Simulation summary

* FeOSc3 (space group Pm-3m), -1% (111) biaxial strain: PBEsol+DMFT largest screened d-shell local moment in the paramagnetic phase 1.785 μB, maximum equal-time d-shell moment 2.364 μB, quasiparticle mass renormalization 3.263
* CsLa2NaTe4 (space group P2/m), in the unit cell of NaLa2TlTe4: GW (G0W0@PBE) calculated electronic band gap 2.10 eV
* MoPt3 (space group P4/mmm): PET-MAD-S 1.6 (machine-learned potential) E_f -0.25 eV per atom
* CuTe2Y (space group R3m): rev-vdW-DF2 (remark: without LO-TO splitting) highest optical phonon frequency at Γ 220 cm^-1
* wurtzite ZnO (space group P63mc), +1% uniaxial strain along [1-100], other dimensions held: HSE06 calculated lowest direct band-gap energy E_dir 2.329 eV; vs observed: unstrained ZnO (P63mc): band gap = 3.35 eV (300 K)
* ScInS2 (space group P63/mmc), -3% biaxial strain in the (0001) plane: HSE06 wavenumber of the lowest-lying optical phonon at the Brillouin zone centre (negative if imaginary) 30.97 cm^-1
* NaBrF2 (space group P63/mmc): HSE06 electron effective mass 0.77 m_0
* Al3Sc3Si2Zn (space group P-62m): r2SCAN D(E) averaged from about 0.2 eV below to about 0.2 eV above EF 0.482 states/eV per atom
* SbScTe (space group P4/nmm), in the unit cell of ScSbSe: PBEsol basal-plane resistivity due to electron-phonon scattering at 300 K 9.117 uOhm cm, ρc (phonon-limited, 300 K) 47.14 uOhm cm, dimensionless electron–phonon coupling λel-ph 0.277, electronic mean free path at T = 300 K 13.32 nm
* HgO8W2Zn3 (space group P1), under uniaxial strain of -1.2% in the [001] direction: r2SCAN calculated electronic band gap 1.50 eV
* VS2 (space group R3m): HSE06+D3(BJ) (remark: doubtful) calculated electronic band gap 0.40 eV
* InAl5N4P2 (space group P3m1), on the lattice of GaAl5N4P2: HSE06 calculated electronic band gap 0.00 eV
* L12 Ir3Ti (space group Pm-3m), +2% (001) biaxial strain: r2SCAN calculated electronic band gap 0.00 eV
* AuGaMgSe3 (space group Cm): PET-MAD-S 1.6 (machine-learned potential) wavenumber of the lowest-lying optical phonon at the Brillouin zone centre (negative if imaginary) 24.74 cm^-1
* SSe2Sr3 (space group P-3m1), under 2 GPa pressure: r2SCAN wavenumber of the lowest-lying optical phonon at the Brillouin zone centre (negative if imaginary) 85.79 cm^-1, average high-frequency dielectric constant 4.638, static refractive index n(0) averaged over directions 2.154, signed birefringence (nε − nω) -0.002
* Ga4HgP4Te (space group R3m): PET-OMat-S (machine-learned potential) volume per atom 23.3 Å³ per atom
* lanthanum fluorosulfide (space group R-3m): PBEsol wavenumber of the lowest-lying optical phonon at the Brillouin zone centre (negative if imaginary) 34.81 cm^-1, average lattice thermal conductivity at 300 K 4.330 W/m-K, 300 K lattice thermal conductivity (LTC) transverse to the c axis 4.756 W/m-K, κL,c(300 K) 3.478 W/m-K, lattice thermal conductivity (κxx + κyy + κzz)/3 at 300 K with one isotope per element 4.334 W/m-K
* AuClIRb (space group Cm), in the unit cell of KAuICl: r2SCAN static εr 3.5
* Pt3Ti5 (space group P-4m2): r2SCAN+SOC calculated electronic band gap 0.00 eV
* CdPb3Se3Te (space group R3m): HSE06 volume per atom 32.8 Å³ per atom
* Ni2Sc3Zn (space group P4/mmm): BLYP D(E) averaged from about 0.2 eV below to about 0.2 eV above EF 0.715 states/eV per atom
* Ag3NaS4Ti (space group P-43m): LDA harmonic mean of the directional hole effective masses 0.685 m_0
* BaGeIn (space group P3m1): PBEsol volume per atom 30.5 Å³ per atom
* Mg4S5Sn (space group Immm): optB88-vdW E_f -1.45 eV per atom
* ordered Na0.8Li0.2I (space group R-3m): PBEsol electron effective mass 0.26 m_0
* CdSe2Te2Zn3 (space group Pmm2): PBEsol E_f -0.49 eV per atom
* HfRhPdCu (space group Pmmm): PBEsol VRH Poisson's ratio 0.300, longitudinal acoustic velocity (polycrystalline average) 5.041 km s⁻¹, polycrystalline shear wave velocity 2.695 km s⁻¹, Debye temperature ΘD from the average sound velocity 366.6 K
* Ba6CoNi2Ge3 (space group Cm): PET-OMat-S (machine-learned potential) ω_max(Γ) of the simulation cell 185.7 cm^-1, E_mix (ref. Ba2NiGe and Ba2CoGe, both R3m) 0.209 meV per atom
* BaYAgS2Te (space group Cmcm): PBEsol (remark: doubtful) average high-frequency dielectric constant 7.141, static refractive index n(0) averaged over directions 2.672
* L10 CoPt, under uniaxial strain of +1% in the [001] direction: LDA+SOC D(E) averaged from about 0.2 eV below to about 0.2 eV above EF 1.240 states/eV per atom, maximum atom-resolved spin moment 1.734 μB, largest absolute orbital contribution to an atom's magnetic moment 0.090 μB; vs observed: CoPt (P4/mmm): ordered moment = 1.7 μB (for Co, on a powder)
* NbNi2Si2 (space group I4/mmm): PET-OMAD-S (machine-learned potential) incompressibility 190 GPa
* AlGaSe3 (space group Cc): PBEsol calculated electronic band gap 1.30 eV